Calculated properties

1. Ba₂Cu₃O₄Cl₂ (#139): B3LYP spin moment of Cu 0.69 μB [observed: ordered moment 0.58 μB (for Cu, 5 K, neutron powder diffraction)]
2. distorted inverse spinel lithium copper vanadate: r2SCAN+rVV10 spin moment of Cu 0.67 μB [observed: ordered moment 0.31 μB (orthorhombically distorted inverse spinel, single crystal, for Cu, elastic neutron diffraction)]
3. CuSiO₃·H₂O (#148): r2SCAN+D4 spin moment of Cu 0.70 μB
4. Ba2CuTeO6 (C2/m): PBE0 spin moment of Cu 0.74 μB
5. monoclinic copper(II) fluoride: OFR2 spin moment of Cu 0.66 μB [observed: ordered moment 0.75 μB (for Cu, at 1.9 K, by neutron diffraction, on a powder)]
6. tenorite (cupric oxide): AM05 spin moment of Cu 0.00 μB [observed: ordered moment 0.6 μB (for Cu, approximate)]
7. BaNd₂CuO₅ (#127): RPBE (remark: 4f moments left out) spin moment of Cu 0.55 μB
8. Y-124 (Y-124): HSE06 hybrid DFT spin moment of Cu 0.68 μB